C8H8Cd2N16 (P21/c): calculated and measured properties

Volume: calculated: r2SCAN+rVV10 10.93 Å³/atom | measured: 11.20 Å³/atom (293 K, diffraction)